{"compound": "SrVF6", "space_group": "R-3m", "system": "using the BaVF6 cell parameters", "method": "r²SCAN", "largest on-site spin moment [Bohr magnetons]": 0.850}
{"compound": "SrZnSi2N4", "space_group": "I-4", "system": "using the CaZnSi2N4 cell parameters", "method": "GGA-PBEsol", "theoretical minimum direct band gap [eV]": 2.448}
{"compound": "NbTi3Ge2", "space_group": "I4mm", "method": "r²SCAN+D3(BJ)-ATM", "theoretical band gap [eV]": 0.00}
{"compound": "Si", "space_group": "Cmmm", "method": "LDA", "V/N [Å^3/atom]": 14.5, "measured": "Si (Fd-3m): volume 20.02 Å³/atom (diffraction)"}